formula  symmetry  system  method  calculated band gap E$_{g}$ [eV]  measured
TlBiBrCl5  C2/m  -  DD-RSH-CAM with spin-orbit coupling  2.18  -
K5Na(IO3)6  P1  -  G0W0 with spin-orbit coupling  5.35  -
Bi2Si3O9  P63/m  -  G0W0 with spin-orbit coupling  5.83  -
rhombohedral cesium antimony chloride (Cs$_{3}$Sb$_{2}$Cl$_{9}$)  R3m  -  HSE06 hybrid DFT  3.40  Cs3Sb2Cl9 (P-3m1): optical gap 2.96 eV (powder, absorption edge)
orthorhombic CaCuLaSi$_{2}$  Cmcm  -  r2SCAN meta-GGA  0.00  -
Tl3NbS4  I-43m  -  r2SCAN+rVV10  2.60  band gap 2.58 eV
PdAuGa2  P21  -  DFT (PBE)  0.00  -
tetragonal As$_{2}$CoU  P4/nmm  -  r2SCAN meta-GGA  0.00  -
trigonal LiO$_{6}$SbTe  P312  -  HSE06 hybrid DFT  3.98  -
tetragonal AlS$_{2}$Tl  I4/mcm  -  r2SCAN meta-GGA  1.05  -
cubic potassium hexafluoronickelate(IV) (K$_{2}$NiF$_{6}$)  Fm$\bar{3}$m  start: r²SCAN  GW (G0W0 from r2SCAN)  5.85  -
Hg2Br2ClF  Cm, monoclinic  -  HSE06 hybrid DFT  3.05  -
trigonal Ca$_{2}$Cl$_{2}$Te  P$\bar{3}$m1  -  HSE06 hybrid DFT  3.58  -
cubic Al$_{2}$HgS$_{4}$  Fd$\bar{3}$m  -  HSE06 hybrid DFT  2.37  -
monoclinic BiK$_{3}$O$_{4}$  P2/c  -  HSE06 hybrid DFT  2.61  -
rhombohedral B$_{2}$HgO$_{6}$Pb  R$\bar{3}$  -  HSE06 hybrid DFT  2.12  -
orthorhombic La$_{2}$S$_{2}$Te  Immm  -  HSE06 hybrid DFT  2.73  -
hexagonal GaInO$_{3}$  P6$_{3}$/mmc  -  HSE06 hybrid DFT  3.31  GaInO3 (β-Ga2O3 type, C2/m): band gap 3.3 eV (approximate)
cubic AcRhSi  P2$_{1}$3  -  r2SCAN meta-GGA  0.00  -
cubic I$_{4}$K$_{3}$Tl  Pm$\bar{3}$m  -  an optimally tuned hybrid with spin-orbit coupling  3.62  -
RbY(SO4)2  P-3m1  -  GW (G0W0 from r2SCAN)  9.04  -
hexagonal Cu$_{4}$LaSr  P6/mmm  -  r2SCAN meta-GGA  0.00  -
cubic Ag$_{4}$BrCl$_{3}$  Pm$\bar{3}$m  -  r2SCAN+rVV10  1.18  -
tetragonal AgFSSr  P4/nmm  -  GW (G0W0 from r2SCAN)  2.66  -